Computed values

With HSE06, we obtain for Cd4SnS5 [I4/mmm] (at 2 GPa) a density of states N(E) averaged over approximately E_F ± 0.2 eV of 0.063 states/eV per atom. Calculations on Mg2Y3Hf intermetallic [P4/mmm] with rMS-RPBEl yield a density of states N(E) averaged over approximately E_F ± 0.2 eV of 0.917 states/eV per atom. Calculations on SrHfPt intermetallic [P4/nmm] with WC yield a density of states N(E) averaged over approximately E_F ± 0.2 eV of 0.872 states/eV per atom. With HSE06, we obtain for the ruthenium nitride RuN2 [Pnnm] (+4.5% uniaxial strain along [001]) a density of states N(E) averaged over approximately E_F ± 0.2 eV of 0.194 states/eV per atom, an E_strained − E_unstrained of 18.34 meV per atom and a uniaxial tensile stress (negative in compression) of 15.28 GPa. With TM, we obtain for CoNi7 intermetallic [Fm-3m] a density of states N(E) averaged over approximately E_F ± 0.2 eV of 1.215 states/eV per atom, a DOS spin polarization near E_F of -76.58 % and a largest atomic spin magnetic moment of 1.720 μB. With HSE06, we obtain for C2 S1 Si1 Ti4 [P-6m2] a density of states N(E) averaged over approximately E_F ± 0.2 eV of 0.296 states/eV per atom. With r²SCAN, we obtain for the rhodium zinc antimonide Rh3Zn2Sb [P-3m1] a density of states N(E) averaged over approximately E_F ± 0.2 eV of 0.528 states/eV per atom. With PBEsol, we obtain for NbRuIrCo intermetallic [Pmmm] (-1.6% biaxial strain in the (001) plane) a density of states N(E) averaged over approximately E_F ± 0.2 eV of 0.842 states/eV per atom, an average v_F of 4.101 10⁵ m/s, an E_strained − E_unstrained of 10.32 meV per atom and a half-trace of the in-plane stress tensor (compression negative) of -7.675 GPa. With BEEF-vdW, we obtain for HfZrZn intermetallic [P6_3/mmc] (on the lattice of HfZrAl) a density of states N(E) averaged over approximately E_F ± 0.2 eV of 1.367 states/eV per atom. With PBEsol, we obtain for WCo [Pmma] (+1.5% biaxial strain in the (001) plane) a density of states N(E) averaged over approximately E_F ± 0.2 eV of 0.891 states/eV per atom, an average v_F of 3.601 10⁵ m/s, an E_strained − E_unstrained of 9.727 meV per atom and a half-trace of the in-plane stress tensor (compression negative) of 8.062 GPa. With PBEsol, we obtain for Co2TiAl intermetallic [P4/mmm] a density of states N(E) averaged over approximately E_F ± 0.2 eV of 0.638 states/eV per atom, an average v_F of 2.971 10⁵ m/s, a DOS spin polarization near E_F of 22.42 % and a largest atomic spin magnetic moment of 0.407 μB. In the lab, Co2TiAl (Fm-3m) shows an ordered moment of 0.35 μB (for Co). Calculations on TiCd2 intermetallic [P4/nmm] with HISS (remark: doubtful) yield a density of states N(E) averaged over approximately E_F ± 0.2 eV of 0.408 states/eV per atom.